First-principles data

At the PBE level, GeSnC2 (R3m) shows a density of states within about 0.2 eV of the Fermi level of 0.062 states/eV per atom.
At the AM05 level, MnBi (P63/mmc) shows a magnetic moment of 1.69 μB per atom. Experimentally, it has a net moment of 2.05 μB/atom (at 5 K, by magnetometry, on a single crystal).